Computed values

orthorhombic CuAuGeSe3 in Pca2_1 | r2SCAN+rVV10 | calculated min. direct gap: 0.84 eV
monoclinic CoSn2O2F3 in P2_1/c | r2SCAN+U+rVV10 | calculated min. direct gap: 2.33 eV
rhombohedral MgMnScO4 in R3m | r2SCAN+U | calculated min. direct gap: 1.73 eV
monoclinic Ca4AuSb3 in Cc | r2SCAN+rVV10 | calculated min. direct gap: 0.55 eV
orthorhombic CuSiO3 in Pnma | r2SCAN+U+rVV10 | calculated min. direct gap: 2.51 eV; vs experiment: CuSiO3 (dehydrated dioptase, R-3): band gap 3.52 eV (powder, 300 K, UV-VIS reflectance)
tetragonal ZrMoO5 in I4/mmm | r2SCAN+rVV10 | calculated min. direct gap: 2.15 eV
monoclinic ZnGe2P2 in C2 | r2SCAN+rVV10 | calculated min. direct gap: 0.66 eV
monoclinic LiMnFeO3 in Cm | r2SCAN+U | calculated min. direct gap: 1.57 eV
monoclinic Sc2SiTe5 in P2_1/c, non-spin-polarized | r2SCAN+rVV10 | calculated min. direct gap: 0.84 eV
triclinic La12Cu5AlSi3Se9S19 in P1 | HSE06 hybrid DFT | calculated min. direct gap: 2.63 eV
orthorhombic MgBO2F in Cmc2_1 | HSE06 hybrid DFT | calculated min. direct gap: 6.79 eV
Cs2TlIn2 in I4/mmm | HSE06 hybrid DFT | calculated min. direct gap: 0.43 eV
cubic GeTe in Fm-3m | HSE06 hybrid DFT | calculated min. direct gap: 0.42 eV
triclinic Y2FeS5 in P-1 | HSE06+D3 | calculated min. direct gap: 0.73 eV | theoretical density: 4.42 g/cc
orthorhombic Ca2GaSnN3 in Pnma | r2SCAN meta-GGA | calculated min. direct gap: 2.07 eV
monoclinic MgSc2S4 in C2/m | DFT (PBEsol) | calculated min. direct gap: 1.21 eV; vs experiment: MgSc2S4 (Fd-3m): band gap 3.0 eV (powder, 300 K, optical)
hexagonal ordered Sc0.25In0.75N in P6_3mc | HSE06 hybrid DFT | calculated min. direct gap: 2.21 eV
monoclinic Y3GaO6 in Pm, non-spin-polarized | r2SCAN+U | calculated min. direct gap: 3.56 eV; vs experiment: Y3GaO6 (Cmc21): band gap 5.49 eV (powder, UV-visible absorption)
rhombohedral Mg3Rh2H12 in R3m | r2SCAN meta-GGA | calculated min. direct gap: 3.16 eV
tetragonal SiO2 in I-42d | PBE0 | calculated min. direct gap: 8.23 eV | theoretical density: 2.99 g/cc; vs experiment: SiO2 (P42/mnm): optical gap 8.75 eV (single crystal, 290 K, optical absorption threshold); SiO2 (α tridymite, C2/c): density 2270 kg/m³
K21Sm5Th3Sb16 in R3 | HSE06 hybrid DFT (remark: 4f levels left out) | calculated min. direct gap: 1.81 eV | calculated SOC-corrected band gap: 1.66 eV
Cu2MgSiTeSe3 in Cm | HSE06 hybrid DFT | calculated min. direct gap: 1.78 eV
monoclinic ordered MgTe0.8S0.2 in P2_1 | HSE06 hybrid DFT | calculated min. direct gap: 3.42 eV | calculated SOC-corrected band gap: 3.17 eV
monoclinic LiGdHfO4 in C2/m | r2SCAN meta-GGA | calculated min. direct gap: 4.80 eV